{"compound": "PdSe2", "space_group": "C2/c", "method": "Boltzmann equation in r2SCAN", "r2SCAN coherence fraction κC/(κP + κC) at 300 K [%]": 1.00, "r2SCAN Boltzmann-transport lattice thermal conductivity anisotropy (highest/lowest direction) at 300 K": 2.33, "minimum over directions of the lattice thermal conductivity κl at 300 K from r2SCAN Boltzmann transport [W/(m K)]": 4.92, "mean phonon Γ/ω (r2SCAN, 300 K) [%]": 0.6, "κl,avg (300 K, phonon BTE, r2SCAN) [W/(m K)]": 8.26, "experimental value": "PdSe2 (Pbca): thermal conductivity 9.4 W/(m K) (nanostructure, 9.6 nm, in the basal plane, 295 K, suspended thermal bridge)"}
{"compound": "ordered Mg0.5Zn0.5Br2", "space_group": "P21/c", "method": "Boltzmann equation in r2SCAN", "r2SCAN coherence fraction κC/(κP + κC) at 300 K [%]": 25, "r2SCAN Boltzmann-transport lattice thermal conductivity anisotropy (highest/lowest direction) at 300 K": 1.96, "minimum over directions of the lattice thermal conductivity κl at 300 K from r2SCAN Boltzmann transport [W/(m K)]": 0.41, "mean phonon Γ/ω (r2SCAN, 300 K) [%]": 5.4, "κl,avg (300 K, phonon BTE, r2SCAN) [W/(m K)]": 0.64}
{"compound": "AsO13Pb4Sn2Ta", "space_group": "Pmn21", "method": "Boltzmann equation in r2SCAN", "r2SCAN coherence fraction κC/(κP + κC) at 300 K [%]": 58, "r2SCAN Boltzmann-transport lattice thermal conductivity anisotropy (highest/lowest direction) at 300 K": 1.19, "minimum over directions of the lattice thermal conductivity κl at 300 K from r2SCAN Boltzmann transport [W/(m K)]": 1.02, "mean phonon Γ/ω (r2SCAN, 300 K) [%]": 6.0, "κl,avg (300 K, phonon BTE, r2SCAN) [W/(m K)]": 1.08}
{"compound": "AgAl4Ga3S12Tl2", "space_group": "P21", "method": "Boltzmann equation in r2SCAN", "r2SCAN coherence fraction κC/(κP + κC) at 300 K [%]": 51, "r2SCAN Boltzmann-transport lattice thermal conductivity anisotropy (highest/lowest direction) at 300 K": 1.39, "minimum over directions of the lattice thermal conductivity κl at 300 K from r2SCAN Boltzmann transport [W/(m K)]": 0.37, "mean phonon Γ/ω (r2SCAN, 300 K) [%]": 4.3, "κl,avg (300 K, phonon BTE, r2SCAN) [W/(m K)]": 0.42}
{"compound": "AgScV2Te4", "space_group": "R3m", "method": "Boltzmann equation in r2SCAN", "r2SCAN coherence fraction κC/(κP + κC) at 300 K [%]": 15, "mean phonon Γ/ω (r2SCAN, 300 K) [%]": 4.8}
{"compound": "AgCsIn2Te4", "space_group": "C2/c", "method": "Boltzmann equation in r2SCAN", "r2SCAN coherence fraction κC/(κP + κC) at 300 K [%]": 41, "r2SCAN Boltzmann-transport lattice thermal conductivity anisotropy (highest/lowest direction) at 300 K": 1.87, "minimum over directions of the lattice thermal conductivity κl at 300 K from r2SCAN Boltzmann transport [W/(m K)]": 0.22, "mean phonon Γ/ω (r2SCAN, 300 K) [%]": 4.1, "κl,avg (300 K, phonon BTE, r2SCAN) [W/(m K)]": 0.33}
{"compound": "Al4CN2O", "space_group": "I-42m", "method": "Boltzmann equation in r2SCAN", "r2SCAN coherence fraction κC/(κP + κC) at 300 K [%]": 0.00, "r2SCAN Boltzmann-transport lattice thermal conductivity anisotropy (highest/lowest direction) at 300 K": 1.01, "minimum over directions of the lattice thermal conductivity κl at 300 K from r2SCAN Boltzmann transport [W/(m K)]": 88.34, "mean phonon Γ/ω (r2SCAN, 300 K) [%]": 0.3, "κl,avg (300 K, phonon BTE, r2SCAN) [W/(m K)]": 88.55}
{"compound": "ordered Rb0.5Na0.5AlC2N4", "space_group": "P21212", "method": "Boltzmann equation in r2SCAN", "r2SCAN coherence fraction κC/(κP + κC) at 300 K [%]": 37, "r2SCAN Boltzmann-transport lattice thermal conductivity anisotropy (highest/lowest direction) at 300 K": 1.50, "minimum over directions of the lattice thermal conductivity κl at 300 K from r2SCAN Boltzmann transport [W/(m K)]": 1.54, "mean phonon Γ/ω (r2SCAN, 300 K) [%]": 3.4, "κl,avg (300 K, phonon BTE, r2SCAN) [W/(m K)]": 1.97}